hexagonal AlBN2 in P-6m2 was studied in LDA, where its theoretical minimum vertical band gap equals 1.792 eV.

HS in F-43m was studied in rev-vdW-DF2, where its enthalpy of formation equals 0.73 eV per atom.

trigonal In3GaSe2S2 in P3m1 (biaxial ε∥ = -2.4%, (0001) plane) was studied in PET-OMat-S+D3(BJ) (machine-learned potential), where its volume equals 25.8 A^3/atom.

trigonal In2S2Se in P-3m1 was studied in GGA-PBEsol, where its density of electronic states g(E) within roughly 0.2 eV on either side of the Fermi level equals 0.331 states/eV per atom.

Within GFN1-xTB (tight binding), a sheet of PbSe (+4.8% biaxial strain in its plane) is found to have an E_strain of 59.61 meV/atom and an average in-plane stress (tensile positive) of 4.479 N/m.

NbP in Pnma (+2.4% biaxial strain in the (100) plane) was studied in GGA-PBEsol, where its density of electronic states g(E) within roughly 0.2 eV on either side of the Fermi level equals 0.405 states/eV per atom, its E_strain equals 15.73 meV/atom and its direction-averaged in-plane stress σip (positive for tension) equals 6.840 GPa.

Within PET-OMat-S (machine-learned potential), trigonal Ti3Hf5C4 in P3m1 is found to have an elastic stiffness constant C44 of 45.70 GPa, a νH of 0.278, a polycrystalline longitudinal sound velocity of 4.790 km s⁻¹, a polycrystalline transverse sound velocity of 2.658 km s⁻¹ and a ΘD (elastic) of 357.9 K.

body-centered cubic wolfram (biaxial ε∥ = -4.5%, (001) plane) was studied in EAM (force field), where its volume equals 15.1 A^3/atom. As measured, unstrained W (Im-3m) has a volume of 15.85 Å³/atom (298 K, diffraction).